rhombohedral ordered HgSe$_{0.4}$Te$_{0.6}$ (R3m), (11$\bar{2}$0)-oriented surface, film thickness 9.2 Å | Stillinger-Weber (force field) | surface energy: 0.44 J/m²
tetragonal Mo1 Nb1 (I4$_1$/amd), (1 1 0)-oriented surface, film thickness 6.7 Å | LDA | mean NN distance: 2.661 Å | separation of the film's two opposite outermost atomic planes: 4.488 Å | shortest nearest-neighbor distance: 2.635 Å
rhombohedral Ge1 Sb2 Se2 Te2 (R$\bar{3}$m), neutral Ge$_{\mathrm{Se}}$, supercell size: 28 atoms | PBEsol | electronic density of states near the Fermi level (within about 0.4 eV): 0.381 states/eV per atom
L12 MnNi$_3$ (Pm$\bar{3}$m), (1 1 1)-oriented surface, film thickness 6.2 Å | PBEsol (remark: doubtful: it includes the strain energy of another functional's geometry) | surface energy: 2.80 J/m²
orthorhombic Ru1 Se1 Te1 (Pmn2$_1$), neutral Ru$_{\mathrm{Se}}$, vs. pure elements, 24 atoms/cell | SevenNet-l3i5 (machine-learned potential) | formation energy: 2.93 eV
tetragonal Ge2 La1 Ni2 (I4/mmm), (1 0 0)-oriented surface, film thickness 8.3 Å | r2SCAN (remark: doubtful: it includes the strain energy of another functional's geometry) | surface energy: 1.33 J/m²
W2C (P-31m), N substituting for C (site 2 of 2), 1 in 9 | PBE | substitutional energy: 0.05 eV
cesium iodide (CsI), (001) film, thickness of about 8 Å, with substitution of the outermost Cs by Rb | HSE03 | theoretical VBM–CBM gap: 4.56 eV
Hf1 S6 Zr2, neutral V$_{\mathrm{S}}$ (next to 1 Hf and 2 Zr) in a sheet, supercell size: 27 atoms | PBEsol | work function φ: 5.17 eV
layered perovskite KLaTiO$_4$, (1 0 0)-oriented surface, film thickness 3.8 Å | HSE06 | theoretical direct band gap: 5.054 eV [experimental value: bulk KLaTiO4 (P4/nmm): band gap = 4.09 eV (powder)]
alpha-calcium fluoride, (1 1 1)-oriented surface, film thickness 9.2 Å | HSE06@PBE | ionisation energy: 9.85 eV [experimental value: CaF2 (Fm-3m): ionisation energy = 11.96 eV (printed as work function, counted from valence band top)]
rhombohedral Al2 As2 Ga3 Sb3 (R3m), (11$\bar{2}$0)-oriented surface, film thickness 6.4 Å | PBE | ionisation energy: 4.88 eV
purple gold (AuAl$_2$) | PBEsol | electronic density of states near the Fermi level (within about 0.4 eV): 0.294 states/eV per atom
monoclinic Hf1 Pt1 S1 Se3 (Cm) | PBE+D3(BJ) | atomic volume: 21.8 Å³ per atom
rhombohedral C1 Nb3 P2 (R32), As$_{\mathrm{P}}$, 1 out of 8 | PBE (remark: doubtful) | electronic density of states near the Fermi level (within about 0.4 eV): 0.604 states/eV per atom
orthorhombic Co1 Ni1 Pt1 (Imm2), (0 1 0)-oriented surface, film thickness 5.4 Å | PET-OMat-S (machine-learned potential) | surface energy: 2.27 J/m²
rhombohedral Ge3 N8 Zr3 (R3), O$_{\mathrm{N}}$ (next to 3 Ge), 1 out of 16 | PBE | lattice parameter a: 10.23 Å | unit-cell edge length c: 6.515 Å | avg. dopant–NN distance (3 neighbors): 2.079 Å | per-atom volume change ΔV/V$_0$: 2.317 %
layered alpha-lithium aluminum oxide, neutral V$_{\mathrm{Al}}$, supercell size: 64 atoms | PBEsol | average outward breathing displacement of the defect's nearest neighbours: 0.124 Å | largest displacement magnitude among host-lattice atoms: 0.125 Å
TiMoN (Imma) | PET-OMat-S (machine-learned potential) (remark: without LO-TO splitting) | highest phonon wavenumber at q = 0 (without LO–TO splitting): 587 cm⁻¹
monoclinic Ge2 Nb1 Si2 Ti1 (C2), (1 0 0)-oriented surface, film thickness 4.3 Å | PBEsol | surface energy: 1.68 J/m²
orthorhombic As1 Co1 Pd1 (Pnma), (0 1 0)-oriented surface, film thickness 5.5 Å | PET-OMat-S (machine-learned potential) | surface energy: 1.29 J/m²
zinc-blende aluminum arsenide (F$\bar{4}$3m), (1 1 0)-oriented surface, film thickness 10.0 Å | PBEsol | surface energy: 0.82 J/m²
monoclinic Mg2 O6 Si1 Sn1 (Cc) | rigid-ion Morse (force field) | K$_0$: 126 GPa
cubic strontium fluoride (Fm$\bar{3}$m) | HSE06@PBE | theoretical VBM–CBM gap: 8.85 eV
niobium metal (Nb), (001) film, thickness of about 12 Å, with substitution of the outermost Nb by Ti | r2SCAN+rVV10 | electronic density of states near the Fermi level (within about 0.2 eV): 1.230 states/eV per atom
rhombohedral Al1 Na1 S1 Se1 (R3m), (11$\bar{2}$0)-oriented surface, film thickness 16.2 Å | LDA | theoretical direct band gap: 1.874 eV
trigonal Ag1 Al1 (P3m1), Li$_{\mathrm{Ag}}$ (site 1 of 4), 1 out of 16 | PBEsol (remark: doubtful) | substitutional energy: -0.52 eV
rhombohedral BiAlO3 (R3c), (11-20) surface, 5.4 Å film | SevenNet-l3i5 (machine-learned potential) | surface energy: 0.74 J/m²
BaCuTeF (P4/nmm) | LDA | theoretical VBM–CBM gap: 0.77 eV [experimental value: band gap = 2.3 eV]
rhombohedral ordered Sc$_{0.5}$Al$_{0.5}$N (R$\bar{3}$m), (11$\bar{2}$0)-oriented surface, film thickness 4.5 Å | PBEsol | mean NN distance: 2.014 Å | separation of the film's two opposite outermost atomic planes: 3.114 Å | shortest nearest-neighbor distance: 1.933 Å
hexagonal Ag1 C2 K1 Mo2 (P$\bar{6}$m2), neutral Ag$_{\mathrm{i}}$, vs. pure elements, 24 atoms/cell | PBEsol | formation energy: 1.27 eV
TaWS3Se (P3m1), Nb substituting for Ta, 11.1% Nb | PBE+D3(BJ) (remark: doubtful: the cells may differ in a second way, such as a distortion that only some of them made, so their differences needn't come from the stated change) | avg. dopant–NN distance (6 neighbors): 2.526 Å | per-atom volume change ΔV/V$_0$: 0.031 %